DFT results

According to BLYP, MnSnF6 (R-3, No. 148) (remark: not the ground state) has a net spin moment of 0.62 μB/atom.

According to LDA, Ge3Si (Pmma, No. 51) (remark: without LO-TO splitting) has a top zone-centre optical mode of 406 cm^-1.

At the r2SCAN+D4 level, wurtzite zinc(II) selenide ((10-10) biaxial strain, ε = -4.5%) (remark: without LO-TO splitting) shows a top zone-centre optical mode of 247 cm^-1. When unstrained ZnSe (zinc blende, F-43m) is measured, the highest zone-centre phonon is 205 cm⁻¹ (powder, 300 K, Raman scattering).

At the PBEsol level, Hg3HfTi2N6 (C2/m, No. 12) shows a formation energy per atom of -0.59 eV per atom.

According to PET-MAD-S 1.6 (machine-learned potential), SrHN (Cmcm, No. 63) (remark: without LO-TO splitting) has a top zone-centre optical mode of 3222 cm^-1.

At the r²SCAN level, Mg2CdZnTe4 (Cm) (-0.75% uniaxial strain along [010]) shows a static dielectric constant of 8.8.

According to PBEsol, MgAgSeSO6 (Cm, No. 8) has a volume per atom of 14.2 A^3/atom.

According to mBEEF, Cr3Si-type Nb3Si ((001) biaxial strain, ε = +3%) has a density of electronic states g(E) within roughly 0.2 eV on either side of the Fermi level of 1.201 states/eV per atom, a total energy per atom referenced to zero strain of 28.39 meV/atom and a mean in-plane stress σ∥ (positive = tensile) of 9.292 GPa.

At the LDA level, LiCd2GaS4 (I-42m, No. 121) (remark: without LO-TO splitting) shows a top zone-centre optical mode of 374 cm^-1.

At the PBEsol level, Pb2Sn2Se2STe (Cm, No. 8) ((001) biaxial strain, ε = +1%) (remark: doubtful: differences from other cells or methods may come from unequal k-meshes, smearings or other settings; without LO-TO splitting) shows a top zone-centre optical mode of 166 cm^-1.

According to TASK, InPOS3 (P1) (remark: doubtful) has a me* of 1.45 m0.

At the HISS level, Y2HfO3 (I4/mmm, No. 139) (same cell size and shape as Y2HfN3) shows a calculated energy gap of 0.00 eV.

At the SCAN+rVV10 level, Pb2CdSnSe4 (R3m, No. 160) (ε_[0001] = +0.8%, uniaxial) shows a calculated Eg^dir of 0.502 eV.

At the DD-RSH-CAM+SOC level, Ba2Ag5YSe5S (Cm, No. 8) shows a calculated Eg^dir of 2.377 eV.

At the r²SCAN level, Sn3Ge3S3TeSe2 (Cm, No. 8) shows a formation energy per atom of -0.26 eV per atom.

At the vdW-DF-C09 level, SrCaIr4Ge4 (Cmmm) shows a volume per atom of 18.4 A^3/atom.

At the M05-2X level, cubic BAs (F-43m) shows a calculated energy gap of 3.92 eV. Experimentally, it has a band gap of 1.82 eV (zincblende).

According to PBEsol, ZrAuAl (F-43m) (remark: without LO-TO splitting) has a top zone-centre optical mode of 258 cm^-1.

At the HSE12s level, Ti2Co2Cu (Immm, No. 71) shows a calculated energy gap of 0.00 eV.

At the PBEsol level, AuAsO4 (I-4, No. 82) shows a static dielectric constant of 7.3.

According to PBEsol, Ti2ZnSn (P4/mmm, No. 123) has a stiffness matrix element C13 of 94.11 GPa, a stiffness matrix element C33 of 181.1 GPa, a stiffness matrix element C44 of 104.2 GPa, a VRH Poisson's ratio of 0.263, a longitudinal acoustic velocity (polycrystalline average) of 5.492 km s⁻¹ and an aggregate shear-wave velocity VS of 3.117 km s⁻¹.

According to PET-MAD-S 1.6+D3(BJ) (machine-learned potential), Ca3SeC3 (Cmmm, No. 65) has a Hill-averaged shear modulus GH of 28.97 GPa, a modulus of elasticity (Hill average) of 74.75 GPa, a VRH Poisson's ratio of 0.290, a longitudinal acoustic velocity (polycrystalline average) of 6.023 km s⁻¹, an aggregate shear-wave velocity VS of 3.275 km s⁻¹ and an elastic-constant Debye temperature TD of 396.4 K.

At the r²SCAN level, Nb3V2Cr (Cmmm, No. 65) ((001) biaxial strain, ε = +3.6%) shows a unit-cell edge length a of 4.437 Å, a b-axis length of 14.19 Å, a lattice constant c of 3.030 Å, a ρ_calc of 7.532 g/cm³, an average nearest-neighbor distance of 2.688 Å and a shortest Nb–X distance (X in the first shell) of 2.687 Å.

According to HSE06, hexagonal cesium magnesium trichloride has a calculated energy gap of 6.59 eV. In experiments on it, the band gap is 8.5 eV.

According to PBEsol, MgCoGe (P4/nmm) (-0.75% biaxial strain in the (001) plane) has a density of electronic states g(E) within roughly 0.2 eV on either side of the Fermi level of 0.556 states/eV per atom, a total energy per atom referenced to zero strain of 0.799 meV/atom and a mean in-plane stress σ∥ (positive = tensile) of -1.438 GPa.

According to MGGAC, MgPbP2O8 (C2/m) (remark: doubtful) has a hole effective mass mh* harmonically averaged over directions of 2.112 m0.

At the BEEF-vdW level, Na3CdF6 (R3, No. 146) shows a volume per atom of 15.3 A^3/atom.

According to PBEsol, K2CaSn2S4 (C2/m, No. 12) ((100)-plane biaxial strain: +3.6%, cell clamped out of plane) (remark: doubtful) has a static dielectric constant of 13.9.

According to PET-OMat-S (machine-learned potential), Ba3SeTe2 (Immm) has a volume per atom of 42.1 A^3/atom.

At the SevenNet-l3i5 (machine-learned potential) level, NiAsTe (Pmn2_1, No. 31) shows a Hill-averaged shear modulus GH of 30.10 GPa, a modulus of elasticity (Hill average) of 81.24 GPa, a VRH Poisson's ratio of 0.349, a longitudinal acoustic velocity (polycrystalline average) of 4.192 km s⁻¹, an aggregate shear-wave velocity VS of 2.018 km s⁻¹ and an elastic-constant Debye temperature TD of 250.7 K.

At the r2SCAN+D3(BJ) level, Cu2HgGeS3Te (Cm, No. 8) (remark: doubtful: the gap is so narrow that the bands may be inverted) shows a me* of 0.07 m0.

According to PET-OMat-S (machine-learned potential), MgCd2S3 (Immm, No. 71) ([010]–[001] shear strain: +4.5%) has a total energy per atom referenced to zero strain of 4.595 meV/atom and a tangential stress of 1.666 GPa.